Computed values

With r²SCAN+U, we obtain for La3VO5(OH)3 in #11 a C46 of 3.0 GPa.

Calculations on Ba3CaNb2O9 in P-3m1 with r2SCAN yield a C11 of 238 GPa, a C12 of 79.0 GPa, a C13 of 80.4 GPa, a C33 of 213 GPa, a C44 of 82.1 GPa and a C14 of -8.0 GPa.

Calculations on silica in #20 with r2SCAN yield a C11 of 66.0 GPa, a C12 of -6.7 GPa, a C13 of -28.4 GPa, a C22 of 79.9 GPa, a C23 of 27.1 GPa and a C33 of 70.6 GPa.

Calculations on AuAlS2 in Pccm with r²SCAN+rVV10 yield a C44 of 17.5 GPa, a C55 of 15.1 GPa and a C66 of 18.5 GPa.

With r2SCAN, we obtain for Bi2Pd(SeO3)4 in P21/c a C46 of -12.4 GPa.

Calculations on Sr2Ni3F10 in C2/m with r²SCAN+U yield a C44 of 30.5 GPa, a C55 of 28.9 GPa, a C66 of 23.6 GPa, a C15 of 0.2 GPa, a C25 of 1.8 GPa and a C35 of 9.0 GPa.

With r2SCAN, we obtain for SrCu2GeS4 in Pmn21 (remark: elastically unstable) a C11 of 107 GPa, a C12 of 44.8 GPa, a C13 of 49.1 GPa, a C22 of 76.8 GPa, a C23 of 37.3 GPa and a C33 of 104 GPa.

With r2SCAN, we obtain for FeSi-type manganese monosilicide a C11 of 356 GPa, a C12 of 106 GPa and a C44 of 95.1 GPa. As measured, MnSi (P213) has a C11 of 320.4 GPa (cubic B20, single crystal, 34 K, resonant ultrasound spectroscopy), a C12 of 85 GPa (B20 cubic, 6.5 K) and a C44 of 126.2 GPa (single crystal, 6.5 K, ultrasonic pulse-echo).

With r²SCAN+rVV10, we obtain for BaSrAs4 in Pm a C44 of 32.2 GPa, a C55 of 19.2 GPa, a C66 of 34.2 GPa, a C15 of -9.5 GPa, a C25 of 12.4 GPa and a C35 of -6.3 GPa.

Calculations on Ho(TeO3)Cl in #62 with r2SCAN yield a C11 of 41.8 GPa, a C12 of 13.3 GPa, a C13 of 36.4 GPa, a C22 of 160 GPa, a C23 of 30.4 GPa and a C33 of 117 GPa.

With r²SCAN+rVV10, we obtain for ordered Ba0.75Ca0.25S in #65 a C44 of 20.9 GPa, a C55 of 45.0 GPa and a C66 of 21.2 GPa.

Calculations on Rh4IrPt3 in #12 with r2SCAN yield a C44 of 165 GPa, a C55 of 126 GPa, a C66 of 167 GPa, a C15 of -24.5 GPa, a C25 of 1.4 GPa and a C35 of 23.9 GPa.

With r2SCAN, we obtain for Mg2Pd2Zn3 in C2/m a C11 of 75.7 GPa, a C12 of 68.0 GPa, a C13 of 68.5 GPa, a C22 of 138 GPa, a C23 of 91.4 GPa and a C33 of 125 GPa.

Calculations on NiTe6O13 in R-3 with r²SCAN+U yield a C15 of -6.6 GPa.

With r²SCAN+rVV10, we obtain for ordered SnTe0.25Se0.75 in #6 a C11 of 79.8 GPa, a C12 of 21.9 GPa, a C13 of 28.5 GPa, a C22 of 81.2 GPa, a C23 of 30.8 GPa and a C33 of 42.3 GPa.

Calculations on SrZnIrO5 in #15 with r2SCAN (remark: elastically unstable) yield a C11 of 146 GPa, a C12 of 69.6 GPa, a C13 of 66.1 GPa, a C22 of 211 GPa, a C23 of 79.2 GPa and a C33 of 219 GPa.